According to GW (G0W0@PBE), CaF2 (Fm-3m) has a calculated electronic band gap of 10.60 eV. When it is measured, the band gap is 11.6 eV.
According to r2SCAN+D3(BJ), BAl$_2$P$_3$ (P3m1) has a calculated electronic band gap of 1.32 eV.
According to SCAN, TaRuRhCu (P4mm) has a calculated electronic band gap of 0.00 eV.
According to GW (G0W0@PBE), rock-salt sodium fluoride (Fm$\bar{3}$m) (+1% equibiaxial strain in (001), other strain components zero) has a calculated electronic band gap of 10.44 eV. In experiments on unstrained NaF (Fm-3m), the optical gap is 10.6 eV (lowest absorption peak).
According to HSE06@PBE, HgZnS$_2$ (R3m) has a calculated electronic band gap of 1.41 eV.
At the DFT (PBE) level, defect chalcopyrite CdGa2Te4 (I-4) shows a calculated electronic band gap of 1.02 eV.
At the HSE06@PBE level, zinc-blende gallium monoarsenide shows a calculated electronic band gap of 1.25 eV. As measured, it has a band gap of 1.43 eV (bulk).
At the mBJ level, cubic dimagnesium germanide (pressurized to 3 GPa) shows a calculated electronic band gap of 0.51 eV. When Mg2Ge (Fm-3m) at ambient pressure is measured, the band gap is 0.57 eV (optical indirect gap).
At the HSE06@PBE level, cadmium dichloride (R$\bar{3}$m) (+0.8% axial strain in the [11$\bar{2}$0] direction) shows a calculated electronic band gap of 4.69 eV. Experimentally, unstrained CdCl2 (R-3m) has a band gap of 6.4 eV (single crystal, near-normal-incidence reflectance).
According to DFT (PBEsol), zinc-blende GaP (F-43m) has a calculated electronic band gap of 1.46 eV. Experimentally, it has a band gap of 2.34 eV (zinc blende, 10 K).
According to DFT (PBE), Hf$_2$TiC$_3$ (P$\bar{3}$m1) (in the Ta$_2$TiC$_3$ lattice) has a calculated electronic band gap of 0.00 eV.
According to r2SCAN+rVV10, wurtzite AlN (P63mc) (+1% biaxial strain in the (0001) plane) has a calculated electronic band gap of 4.70 eV. Experiment gives unstrained AlN (wurtzite, P63mc) a band gap of 6.23 eV.
At the DFT (PBEsol) level, L21 HfPd$_2$Al (pressurized to 8 GPa) shows a calculated electronic band gap of 0.00 eV. Measurements on HfPd2Al (L2_1, Fm-3m) at ambient pressure find a band gap of 0 eV (a metal, no gap).
At the optB88-vdW level, SrCd2Si2 (I4/mmm) shows a calculated electronic band gap of 0.00 eV.
At the DFT (PBE) level, Li$_8$Se$_3$S (Pm$\bar{3}$m) shows a calculated electronic band gap of 2.99 eV.
At the WC level, Al$_2$AsSb (P$\bar{4}$m2) (pressurized to 1 GPa) shows a calculated electronic band gap of 0.59 eV.
At the DFT (PBE) level, zirconium(III) nitride (P6$_3$/mmc) shows a calculated electronic band gap of 0.00 eV. Experiment gives ZrN (phase not stated) a band gap of 0 eV (metallic, no gap).
At the r2SCAN meta-GGA level, CsCl-type AuZn shows a calculated electronic band gap of 0.00 eV. In experiments on AuZn (Pm-3m), the band gap is 0 eV (CsCl type, a metal, no gap).
At the DFT (PBEsol) level, Ca3NTl (Pm-3m) shows a calculated electronic band gap of 0.00 eV.
At the DFT-LDA level, ScAuSn (P63/mmc) shows a calculated electronic band gap of 0.00 eV.
According to HSE03, AlBAs$_2$ (R3m) has a calculated electronic band gap of 0.92 eV.
According to DFT-LDA, SrHgO2 (R-3m) has a calculated electronic band gap of 2.25 eV.
At the DFT (PBEsol) level, wurtzite gallium mononitride (biaxial ε$_∥$ = +1.5%, (0001) plane) shows a calculated electronic band gap of 1.73 eV. In the lab, unstrained GaN (wurtzite, P63mc) shows a band gap of 3.5 eV.
At the r2SCAN meta-GGA level, Ti2CGe MAX phase (P63/mmc) (at 12 GPa) shows a calculated electronic band gap of 0.00 eV. Experiment gives Ti2CGe (P63/mmc) at ambient pressure a band gap of 0 eV (a metal, no gap).